Cd2Hg2Mg3Zn3Se10 (Pm, monoclinic) by r²SCAN50 (remark: doubtful: it includes the strain energy of another functional's geometry) → ΔE_mix vs. R3m CdHgZn3Se5 and R3m CdHgMg3Se5 3.915 meV atom⁻¹
CaMgAgGa (F-43m), (110) surface, 4.9 Å film by HSEsol → workfunction 3.1 eV
CaSiN2(110) surface (I-42d, tetragonal), 5.5 Å thick film by LDA → electron affinity 1.7 eV
LaFe3Ge2 (P6_3/mmc, hexagonal) by r²SCAN+rVV10 → near-Fermi-level density of states (DOS, window half-width ≈ 0.4 eV) 0.624 states/eV per atom, spin polarisation in the vicinity of the Fermi level -26.47 %, maximum site-projected spin moment 2.834 Bohr magnetons
NiWO4 (P2/c) by PBEsol+SOC → maximum site-projected spin moment 1.500 Bohr magnetons, maximum absolute local orbital moment 0.149 Bohr magnetons; vs measured: ordered moment = 2.25 μB (single crystal, for Ni, single-crystal neutron diffraction)
Co5CuGa4(110) surface (P4/mmm, tetragonal), 6.0 Å thick film by HSE06 (remark: doubtful) → workfunction 4.4 eV
SrCaPt8B2 (P-31m, trigonal), neutral Pt-on-B antisite, 36-site supercell, all Δμ = 0 relative to the elemental phases by r²SCAN+D3(BJ) → formation energy E_f 3.6 eV
WZnAl2 (I-4m2, tetragonal) by SCAN+rVV10 → calculated electronic band gap 0.0 eV
Ca4O3F2 (C2/m, monoclinic), S on the O site (6-fold site), 1 of 9 replaced by r²SCAN+D3(BJ)-ATM → substitutional energy 2.5 eV
HfZrWTiTe8 (C2, monoclinic) by M11-L → near-Fermi-level density of states (DOS, window half-width ≈ 0.4 eV) 0.577 states/eV per atom
Hf3In4 (P4/mbm, tetragonal) by N12 → calculated electronic band gap 0.0 eV
Nb5Se4 (I4/m, tetragonal), Ta on the Nb site (12-fold site), 1 of 15 replaced by r2SCAN → substitutional energy 0.3 eV
Ti4NbAl11 (P4mm), neutral Al vacancy (site 4 of 7), 64-atom cell by r²SCAN+D3(BJ)-ATM → near-Fermi-level density of states (DOS, window half-width ≈ 0.4 eV) 0.433 states/eV per atom
HgGeF6 (R-3, rhombohedral) by r²SCAN+D3(BJ)-ATM → calculated largest gap near EF 3.447 eV, calculated energy of the lowest unoccupied state relative to the highest occupied state 3.447 eV
La3Pt2NiIn3(10-10) surface (P-62m, hexagonal), 6.6 Å thick film by HISS → near-Fermi-level density of states (DOS, window half-width ≈ 0.2 eV) 0.480 states/eV per atom
RbSc2F7 (Cmmm) by HSE06 (remark: doubtful: it includes the strain energy of another functional's geometry) → formation energy from the elements -4.0 eV atom⁻¹
AgP3O8(110) surface (C2/m, monoclinic), 4.1 Å thick film by r²SCAN+D3(BJ)-ATM → valence band maximum below the vacuum level 7.1 eV
Zr5Ti4Ir4 (I4/m), (110) surface, 7.5 Å film by PBEsol → near-Fermi-level density of states (DOS, window half-width ≈ 0.2 eV) 1.346 states/eV per atom
Y8SbAs3Te4 (R-3m, rhombohedral), neutral vacancy on the Y sublattice (next to 3 As and 3 Te), 32-site supercell, all Δμ = 0 relative to the elemental phases by r2SCAN → formation energy E_f 2.4 eV
SnSSe (Pmc2_1, orthorhombic) by r²SCAN+D3(BJ) → volume per atom 25 Å³/atom
Mn2IrN(11-20) surface (P-6m2, hexagonal), 11.9 Å thick film by PBEsol (remark: doubtful) → magnetic moment per atom 0.1 μB/atom
Ti4SnPN2 (P-6m2), Nb substituting for Ti (site 2 of 2), 1 in 16 by PBEsol → substitutional energy 1.0 eV
Ti6Ni7 (R-3m), neutral Ni vacancy (6-fold site), 52-atom cell by r2SCAN → mean outward NN displacement Δr around the defect -0.092 Å, maximum displacement of a host atom from its unrelaxed position 0.101 Å
CrWCo10 (Cm, monoclinic) by r2SCAN (remark: doubtful) → avg. distance from Cr to its 12 NNs 2.525 Å, avg. distance from W to its 12 NNs 2.553 Å